First-principles data

Crystal; Space group; Case; Theory; Remark; Computed band gap Eg [eV]; measured
Sr2Cl2BrI; R3m, #160; (11-20) surface plane, thickness t = 4.8 Å; revPBE+D3; -; 4.69; -
ZrSnO4; I41/amd, #141; -; HSEsol; -; 4.04; -
AgAuCuSn; P3m1, #156; (11-20) surface plane, thickness t = 8.4 Å; DFT-PBEsol; -; 0.00; -
alpha-bismuth(III) selenide; -; 2D sheet, 1L; rev-vdW-DF2; -; 0.91; Bi2Se3 (tetradymite-type, 2 quintuple layers, R-3m): optical gap = 0.8 eV (few layers, film, 2 layers, optical absorption)
Ge3Si; P63mc; (10-10) surface, 6.9 Å film, hydrogen-capped; DFT-PBEsol; -; 0.96; -
GeSiO4; P21; (001) surface, 7.1 Å film; optB88-vdW; -; 2.71; -
K3GaP2; C2/c, #15; -; HSE06@PBE; -; 1.88; -
In5NP3As; Imm2, #44; (010) surface plane, thickness t = 4.1 Å; DFT-HSE06; -; 1.24; -
NbN (niobium nitride); I41md, #109; -; LAK; -; 0.65; NbN (phase not stated): band gap = 0 eV (a metal, no gap)
wurtzite aluminum arsenide; -; (10-10) surface plane, thickness t = 13.9 Å; DFT (LDA); -; 1.46; bulk AlAs (zinc blende, F-43m): band gap = 2.15 eV (300 K, indirect)
Na2ZnGeO4; C2221, #20; -; HSE06@PBE; -; 4.49; -
LaY2TaO7; Cmcm, #63; -; HSE06@PBE; -; 5.56; -
SnGe; F-43m, #216; (110) surface plane, 4.3-Å-thick slab passivated with hydrogen; DFT (LDA); -; 1.75; -
Al2CTe; R3m, #160; (11-20) surface plane, thickness t = 7.3 Å; HSE06@PBE; -; 1.58; -
Tl4InGa3Se8; P-42m; -; HSE06@PBE; -; 1.02; -
InAlGa2O6; R3, #146; -; DFT-r2SCAN; -; 3.00; -
Ga2Al3As5; Cm, #8; (11-20) surface plane, thickness t = 6.0 Å; DFT-HSE06; -; 0.94; -
Zr3Si2GeN8; C2, #5; -; PBE0@PBE; -; 3.62; -
Ta2O5 (tantala); Cmmm, #65; (010) surface plane, thickness t = 13.1 Å; HSE06@PBE; -; 2.91; bulk Ta2O5 (phase not stated): band gap = 4.2 eV (300 K)
Mn2CoZnF8; P2/m, #10; -; DFT-PBEsol; -; 0.35; -
LaZnSbO; -; slab model of the (100) surface, approximately 8 Å thick, indexed in the unit cell of the ordered structure; DFT-PBEsol; -; 0.51; -
AlBSb2; P-4m2, #115; -; DFT-PBEsol; -; 0.00; -
Tl2TiF6; P-3m1, #164; -; DFT (LDA); -; 3.34; -
zinc-blende SiGe; -; (110) surface plane, 3.9-Å-thick slab passivated with hydrogen; HSE06@PBE; -; 2.86; Si0.5Ge0.5 (alloy, amorphous): optical gap = 1.43 eV (film, hydrogenated a-Si,Ge:H, about 50 at.% Ge, magnetron sputtered, Tauc plot)
Au2AgSn; P-6m2, #187; (11-20) surface plane, thickness t = 8.4 Å; rev-vdW-DF2; -; 0.00; -
α-lead(II) oxide; P4/nmm, #129; 2D sheet, 3-layer slab; PBE0@PBE; -; 3.19; bulk PbO (α, P4/nmm): band gap = 1.96 eV (direct)
baddeleyite titanium dioxide; -; (001) surface plane, thickness t = 10.0 Å; DFT-HSE06; doubtful: the cells may differ in a second way, such as a distortion that only some of them made, so their differences needn't come from the stated change; 4.24; bulk TiO2 (phase not stated): band gap = 3.12 eV (300 K)
MnFeAl2Sn2; P-4m2, #115; (001) surface plane, thickness t = 12.0 Å; DFT-PBE; -; 0.00; -
epsilon-iron; -; -; DFT-PBE; doubtful; 0.00; Fe (phase not stated): band gap = 0 eV (a metal, no gap)
Al2Ga4P2As3Sb; Cm; -; GW (G0W0@PBE); -; 1.20; -
Bi2SbAsSe3Te3; Pm; -; DFT (LDA); -; 0.00; -
silicon-I; -; (111) surface plane, 15.7-Å-thick slab passivated with hydrogen; HSE06@PBE; -; 1.51; bulk Si (adamantine, Fd-3m): band gap = 1.12 eV (300 K)